Calculated properties

IrN2 in P21/c, Cr at the Ir position, site fraction 1/16 | r2SCAN | lattice constant a 4.838 Å | lattice constant b 4.893 Å | lattice constant c 4.875 Å | mean distance from the doped site to its 6 nearest neighbours 2.062 Å | change in volume per atom -0.312 %
YNb3Fe8 in P3m1 | r2SCAN | lattice constant a 4.963 Å | lattice constant c 8.128 Å
α-WO3 in P4/ncc, Rh at the W position, site fraction 1/8 | r2SCAN | lattice constant a 5.205 Å | lattice constant c 7.919 Å | mean distance from the doped site to its 5 nearest neighbours 1.880 Å | change in volume per atom -0.959 %
MgBi2O6 in P42/mnm, Ag at the Bi position, site fraction 1/8 | r2SCAN | lattice constant a 4.812 Å | lattice constant c 9.725 Å | mean distance from the doped site to its 6 nearest neighbours 2.027 Å | change in volume per atom -1.625 %
ZrTaIr2Si2 in P21/m, Al substituting for Si (9-fold site), 1 in 8 | r2SCAN | lattice constant a 6.492 Å | lattice constant b 3.891 Å | lattice constant c 7.334 Å | mean distance from the doped site to its 9 nearest neighbours 2.645 Å | change in volume per atom 0.784 %
Ba2Ca7 in P-31m, Hf substituting for Ca (next to 6 Ba and 6 Ca), 14.3% Hf | r2SCAN | lattice constant a 6.757 Å | lattice constant c 9.597 Å | mean distance from the doped site to its 12 nearest neighbours 3.877 Å | change in volume per atom -11.23 %
stannite Cu2ZnGeTe4 | r2SCAN | lattice constant a 6.033 Å | lattice constant c 11.96 Å; vs experiment: a = 5.999, c = 11.918 Å (powder X-ray diffraction)
ErCu2Si2 in I4/mmm | PBEsol | lattice constant a 3.922 Å | lattice constant c 9.863 Å | density 7.672 g/cm³ | mean distance to the nearest neighbour 2.474 Å | shortest distance between two atoms 2.326 Å; vs experiment: a = 3.937, c = 9.981 Å (ThCr2Si2 type, powder, 300 K, X-ray diffraction)
PbBiO2F in P21/m, In at the Pb position, site fraction 1/6 | PBEsol | lattice constant a 6.549 Å | lattice constant b 3.844 Å | lattice constant c 7.632 Å | mean distance from the doped site to its 4 nearest neighbours 2.217 Å | change in volume per atom -0.649 %
Li2RaGeSe4 in I-42m | HSE06 | lattice constant a 7.032 Å | lattice constant c 8.655 Å | density 4.877 g/cm³ | mean distance to the nearest neighbour 2.561 Å | mean distance from Se to its 3 nearest neighbours 2.565 Å
Fe3PtNi3 in I4mm | PBEsol | lattice constant a 2.558 Å | lattice constant c 24.75 Å
Ba2UCoO6 in Fm-3m | PBEsol | lattice constant a 8.269 Å; vs experiment: a = 8.374 Å (experimental value quoted from Galasso)
AcAlS3 in C2/m, Cl at the S position (next to 2 Al), site fraction 1/18 | r2SCAN | lattice constant a 12.22 Å | lattice constant b 9.003 Å | lattice constant c 4.470 Å | mean distance from the doped site to its 2 nearest neighbours 2.429 Å | change in volume per atom -0.157 %
Ca2MgS3 in P-3m1, Sb at the Mg position, site fraction 1/4 | r2SCAN | lattice constant a 3.980 Å | lattice constant c 9.550 Å | mean distance from the doped site to its 6 nearest neighbours 2.835 Å | change in volume per atom 3.050 %
NiBiAsO5 in P-1, Ag at the Ni position, site fraction 1/4 | HSE06 | lattice constant a 5.306 Å | lattice constant b 6.927 Å | lattice constant c 6.900 Å | mean distance from the doped site to its 6 nearest neighbours 2.277 Å | change in volume per atom 3.724 %
LuH2Br in R-3m | HSE06+D3 | lattice constant a 3.650 Å | lattice constant c 31.05 Å | density 7.145 g/cm³ | mean distance to the nearest neighbour 2.304 Å | mean spacing of the layers 10.35 Å
chalcostibite CuSbS2 in Pnma, Ti at the Cu position, Ti doping level: 25% | r2SCAN | lattice constant a 6.310 Å | lattice constant b 3.808 Å | lattice constant c 14.16 Å | mean distance from the doped site to its 4 nearest neighbours 2.393 Å | change in volume per atom 1.135 %
Pd2B in Pnnm, Ni at the Pd position, Ni doping level: 6.25% | r2SCAN | lattice constant a 4.691 Å | lattice constant b 5.107 Å | lattice constant c 3.132 Å | mean distance from the doped site to its 3 nearest neighbours 1.998 Å | change in volume per atom -1.436 %
K4PdP2S8 in P-1, Te substituting for S (site 1 of 4), 6.25% Te | r2SCAN | lattice constant a 6.423 Å | lattice constant b 6.964 Å | lattice constant c 9.153 Å | mean distance from the doped site to its 2 nearest neighbours 2.539 Å | change in volume per atom 2.134 %
Pd3In in Fmmm | r2SCAN | lattice constant a 5.834 Å | lattice constant b 5.836 Å | lattice constant c 7.550 Å | density 11.22 g/cm³ | mean distance to the nearest neighbour 2.796 Å | mean distance from In to its 12 nearest neighbours 2.837 Å
Ga6Al2Se5S3 in P3m1, Te at the S position (site 2 of 3), site fraction 1/9 | r²SCAN+D3(BJ) | lattice constant a 3.704 Å | lattice constant c 32.10 Å | mean distance from the doped site to its 3 nearest neighbours 2.634 Å | change in volume per atom 1.689 %
Cd6S5Se in P2/m, P substituting for S (site 3 of 3), 1 in 10 | r2SCAN | lattice constant a 6.682 Å | lattice constant b 3.879 Å | lattice constant c 9.597 Å | mean distance from the doped site to its 6 nearest neighbours 2.727 Å | change in volume per atom 0.011 %
Hf2PdSi2 in C2/m, Ge at the Si position (next to 5 Hf, 3 Pd and 1 Si), site fraction 1/12 | r2SCAN | lattice constant a 10.19 Å | lattice constant b 3.929 Å | lattice constant c 9.437 Å | mean distance from the doped site to its 9 nearest neighbours 2.672 Å | change in volume per atom 0.533 %
MoTa2AlC3 in Cm | r2SCAN | lattice constant a 5.366 Å | lattice constant b 3.098 Å | lattice constant c 9.933 Å | density 10.65 g/cm³ | mean distance to the nearest neighbour 2.130 Å | mean distance from Ta to its 3 nearest neighbours 2.186 Å